{"compound": "isolated neutral He–Ag diatomic system", "system": "lowest electronic state found, relative to the separated-atom limit", "method": "scalar-relativistic ωB97M-V", "remark": "not checked against measurements", "V(r = 1.3 Å) [eV]": 4.819, "V(r = 1.4 Å) [eV]": 3.221, "V(r = 1.5 Å) [eV]": 2.205, "V(r = 1.6 Å) [eV]": 1.548, "V(r = 1.8 Å) [eV]": 0.817, "V(r = 2 Å) [eV]": 0.462}
{"compound": "gaseous bis(N,N'-diisopropylacetamidinato)magnesium (Mg(iPr-amd)2)", "system": "C atom (bonded to H, N and 2 C; one of 4 alike), isolated molecule", "method": "r2SCAN ΔSCF on r2SCAN+rVV10 geometries", "remark": "its lab check passed, but lacked some of these elements", "C 1s CEBE (vs. vacuum, calibrated to one measured line) [eV]": 290.88, "C 1s core-level shift with respect to C bound to 4 H atoms in gaseous CH4 [eV]": 0.04, "C 1s CLS in the initial-state approximation, relative to C bonded to 4 H in an isolated CH4 molecule [eV]": 1.23, "C 1s BE shift due to final-state effects, referenced to C with 4 bonded H neighbors in CH4 vapor [eV]": -1.19}
{"compound": "ionizing collision of an electron with a free MoFCl molecule producing MoF + Cl⁺ + 2e", "method": "B2GP-PLYP-D3(BJ)//ωB97X-D3(BJ)", "remark": "not checked against measurements", "thermodynamic energy threshold E_thr at 0 K [eV]": 16.99}
{"compound": "aqueous Ge-Si scission with F⁻ as the etching species (Ge(SiH3)(OH)2-SiH3 cluster for SiGe)", "system": "3 extra explicit H2O, [etchant] = 1 M, associative pathway", "method": "PBE0-D3(BJ)/SMD//B3LYP-D4", "remark": "this method missed its lab check; ωB97M-V's barriers for Ge and SiGe are far above those from measured etch rates", "effective activation Gibbs energy at 25 °C (maximum rise above the lowest preceding minimum, reactants included) [kJ mol⁻¹]": 122.4, "log10 of the Eyring rate constant per bond (s⁻¹) at 25 °C and 1 M etchant": -8.6}
{"compound": "zinc-blende Si0.5Ge0.5", "system": "(V_{Ge} + F_{i}) complex, an ordered alloy, charge -2, spin 1/2, about Cs symmetry, nucleus: Si with 1 F at 1.62 Å and 3 Si at 2.33 to 2.34 Å, part of the defect, 4.12 Å from the atom with the most spin", "method": "PBEsol on HSE06 geometries", "remark": "the isotropic part lacks core polarization", "isotropic ²⁹Si hyperfine parameter A_iso [MHz]": -0.32, "²⁹Si dipolar hyperfine coupling T (A∥ = a_iso + 2T) [MHz]": -0.59}
{"compound": "clean (100) surface of TiN", "system": "reaction MoOCl4 → MoOCl3* + Cl* at a full inhibitor layer of aniline (bound by aniline → C6H6N* + ½ H2; 4.5 per nm²), less one molecule per cell,, at a gas pressure of 10 Pa, in a 1.78 nm² simulation cell", "method": "transition-state theory on r2SCAN+rVV10", "remark": "not checked against measurements; the product can fall back, so it assumes a further step that takes 1 s; with estimated vibrations", "common logarithm of the net per-site reaction rate in s⁻¹ at 250 °C, competition from other reactions ignored": -4.7, "common logarithm of the net per-site reaction rate in s⁻¹ at 400 °C, competition from other reactions ignored": -3.5, "common logarithm of the net per-site reaction rate in s⁻¹ at 550 °C, competition from other reactions ignored": -2.8}
{"compound": "the reaction (Cp)* → CHCHCHCHCH* on Si-terminated TaSi2(10-12)", "method": "r2SCAN+rVV10//rev-vdW-DF2", "remark": "the same calculation in rev-vdW-DF2 missed its lab check", "energy barrier for the surface reaction from the adsorbed initial state [eV]": 1.10}
{"compound": "amorphous InGaZnO4 (a-InGaZnO4)", "system": "O atom (neighbours Ga at 1.90 Å (which has 3 O), Zn at 2.03 Å (4 O), In at 2.18 Å (6 O), In at 2.64 Å (6 O); 2.86 Å from the defect) at an O vacancy (charge +1; the missing O was bonded to 1 Ga and 2 Zn; nearest metals Ga at 1.7 Å, Zn at 2.1 Å, Zn at 2.4 Å, Ga at 3.2 Å and Ga at 3.4 Å)", "method": "HSE06 on r2SCAN geometries", "remark": "a learned potential made the glass; it may ionize in a larger cell; this form is never the stable one in HSE06", "Ns↑ − Ns↓ in the atom's PAW sphere [electrons]": 0.011, "α minus β p-electron population in the atom's PAW sphere [electrons]": 0.040}
{"compound": "OH-terminated amorphous Al2O3 (7.2 OH nm⁻²)", "system": "reaction O-H* + BuCCH → O-(BuCCH·H)* (BuCCH = 1-hexyne), at a gas pressure of 10 Pa, in a 1.11 nm² simulation cell", "method": "transition-state theory on r2SCAN+rVV10", "remark": "this method missed its lab check on sticking probabilities; includes a surface proton's move; one patch of a glass that a learned potential made; other bonds change too; the product can fall back, so it assumes a further step that takes 1 s; the slab has a lower form", "common logarithm of the net per-site reaction rate in s⁻¹ at 150 °C, competition from other reactions ignored": -8.5, "common logarithm of the net per-site reaction rate in s⁻¹ at 250 °C, competition from other reactions ignored": -8.2, "common logarithm of the net per-site reaction rate in s⁻¹ at 350 °C, competition from other reactions ignored": -9.2, "common logarithm of the net per-site reaction rate in s⁻¹ at 450 °C, competition from other reactions ignored": -10.1}
{"compound": "Si3N4", "system": "N primary knock-on atom (PKA), beta-Si3N4, struck atom on no threefold rotation axis, 3 bonds to Si, simulation box of 182 atoms at 0 K, momentum transferred along [-0.28 -0.4 0.68 1], 27° from the vector to a bonded atom, N atom 2.8 Å ahead and 0.5 Å off the recoil line", "method": "r2SCAN molecular dynamics", "remark": "not checked against measurements; from the kinematics of one head-on collision with a free atom", "minimum hydrogen ion kinetic energy to reach the recoil threshold for any stable defect [eV]": 104, "minimum helium ion kinetic energy to reach the recoil threshold for any stable defect [eV]": 37.6, "minimum boron ion kinetic energy to reach the recoil threshold for any stable defect [eV]": 26.4, "minimum fluorine ion kinetic energy to reach the recoil threshold for any stable defect [eV]": 26.6, "minimum argon ion kinetic energy to reach the recoil threshold for any stable defect [eV]": 33.8, "minimum arsenic ion kinetic energy to reach the recoil threshold for any stable defect [eV]": 49.0}
{"compound": "rutile TiO2", "system": "(111) film strained to take up 50% of its lattice mismatch with RuO2, single-domain C2/m phase, ideal rutile frame with a ≤ b, at 0 K and constant strain", "method": "r2SCAN+rVV10 with PBEsol's Born charges and ε∞", "remark": "this method missed its lab check; its symmetry isn't settled; undoped rutile TiO2 comes out much too soft", "average static dielectric constant": 248, "through-thickness static relative permittivity": 290, "static dielectric constant along a": 188, "total (electronic + ionic) dielectric constant along b": 188, "c-axis static dielectric constant": 368}
{"compound": "Pt2Al", "space_group": "#62", "method": "rev-vdW-DF2", "E_form [eV atom⁻¹]": -0.85, "lab value": "Pt2Al (Pmma): formation enthalpy -264 kJ/mol (quoted from the de Boer 1988 and Pretorius 1991 compilations)"}
{"compound": "TiAl", "space_group": "P4/mmm", "system": "antisite disorder, long-range order parameter 0.75, where 1 is ordered and 0 random", "method": "PBEsol", "root-mean-square displacement of atoms from their ideal lattice positions [Å]": 0.06, "largest principal strain against the perfect crystal at equal volume (in any cell, uncertain by up to 2 points) [%]": 1.1}
{"compound": "diamond cubic Si", "space_group": "#227", "system": "(N_{Si} + Zn_{Si}) complex, charge 0, spin 1/2, about Cs symmetry, nucleus: N with 3 Si at 1.90 Å, part of the defect, 4.1 Å from the atom with the most spin", "method": "HSE06", "isotropic ¹⁴N hfcc [MHz]": -0.65, "¹⁴N anisotropic hyperfine constant b (A∥ = a + 2b) [MHz]": 0.40, "e²Qq/h (¹⁴N) [MHz]": -2.19, "quadrupole asymmetry parameter": 0.03, "atomic spin population (Voronoi partitioning) [electrons]": 0.005, "net p-electron spin within the atom's projector augmented-wave sphere [electrons]": 0.003}
{"compound": "one excess Na atom in amorphous Si-rich silicon nitride (SiN) hydrogenated to 13 at.% H", "system": "electron chemical potential at midgap", "method": "DD-PBE0 on r2SCAN geometries", "remark": "not checked against measurements; the glass is a bond-switching model", "preferred charge state [e]": 1}
{"compound": "a shorted capacitor of polar (Pca21) HfO2 (001) between Pt(111) electrodes", "system": "8 cation planes thick, fcc Pt strained to fit the film, abrupt single-domain model, polarization counted from cubic fluorite", "method": "PBEsol with a finer k-mesh on r2SCAN+rVV10 geometries", "remark": "the same calculation in r2SCAN+rVV10 missed its lab check; the electrode is strained by up to 6.2%; an electrode reconstructed; includes any change in the interface's bonding", "electron barrier change ΔΦn upon polarization switching (away from the electrode minus toward it) [eV]": -0.22}
{"compound": "one Al atom on suspended single-layer 1H-MoSe2 containing one Mo vacancy", "system": "adsorption configuration, supercell of 80 atoms excluding the adatom", "method": "HSE06+rVV10 on r2SCAN+rVV10 geometries", "highest occupied eigenvalue aligned to the electrostatic vacuum potential on the atom's side [eV]": -5.74, "E_LUMO vs. vacuum level on the side with the atom [eV]": -4.67}
{"compound": "amorphous SiO2 surface with 4.1 OH groups per nm²", "system": "band of the antisymmetric Si-O stretch of O bonded to two Si (the lower in wavenumber of 2 such; one mode per cell) at the reacting site after the step O-H* + O-SiCl3* → (O)2SiCl2* + HCl (earlier: SiCl4 binds at O-H and loses Cl as HCl), slab model with a cell area of 1.5 nm²", "method": "r2SCAN+rVV10", "remark": "such values missed their lab check in r2SCAN+rVV10; one small patch, and a learned potential made the glass; the product may have lower forms", "harmonic frequency [cm⁻¹]": 976, "harmonic frequency with H replaced by D [cm⁻¹]": 972}
{"compound": "gas-phase dissociative electron attachment e⁻ + WF5(NEtMe) → WF5⁻ + NEtMe", "method": "PBE0-D3(BJ)//ωB97X-D3(BJ)", "remark": "not checked against measurements", "thermodynamic energy threshold E_thr at 0 K [eV]": 0.79}
{"compound": "4H-SiC", "space_group": "#186", "system": "N_{i}, most stable configuration on the diffusion path", "method": "PBEsol", "remark": "a rival form or path lies close; the supercell may bias an open shell's anisotropy; not checked against measurements", "lowest principal elastic dipole moment at charge 0 (positive sign: defect expands the lattice) [eV]": 7.9, "intermediate principal elastic dipole component, charge 0 (sign convention: positive = expansive) [eV]": 8.7, "highest principal component of the elastic dipole tensor, P_max (charge state 0, positive for expansion of the host) [eV]": 29.7}
{"compound": "Al3Sc", "space_group": "#221", "system": "Nb substituting for Sc at the (111) antiphase boundary, R = 1/2[1-10]", "method": "PBEsol on rescaled r2SCAN geometries (VASP)", "remark": "not checked against measurements; the reference site may not be converged", "segregation energy at the site closest to the fault plane (negative = bound) [eV]": -0.402}
{"compound": "perovskite CaTiO3", "system": "(110) film clamped to the lattice of SrRuO3, space group Pna21", "method": "LDA", "remark": "not checked against measurements", "strain energy E_strain relative to the zero-stress cell [meV per formula unit]": 52.8, "average in-plane stress σ_avg (> 0 for tension) [GPa]": 6.3, "imposed biaxial strain (positive values are tensile) [%]": 2.58}
{"compound": "Cr/1H-TaS2 free-standing monolayer with one S2 double vacancy, both S atoms of a column removed (one Cr atom)", "method": "RPBE on rev-vdW-DF2 geometries", "remark": "not checked against measurements", "out-of-plane migration barrier through the layer from the landing site [eV]": 2.28}
{"compound": "vacuum-separated ZrO2 (101) slab containing 8 cation planes and constructed from the non-centrosymmetric orthorhombic structure (space group Pca2_1)", "system": "c as the polar axis, biaxial strain of +1.5%, OH⁻/H⁺ adsorbed on the positive/negative polar surfaces, 1 each per 38 Å²", "method": "HSE06 on r2SCAN+rVV10 geometries", "remark": "this method missed its lab check; sensitive to the arrangement of H; the k-mesh can miss a band edge", "ionization energy from the bulk VBM at the positive polar surface [eV]": 8.25, "ionization energy (IE) from the bulk VBM at the face with negative polarization charge [eV]": 6.59}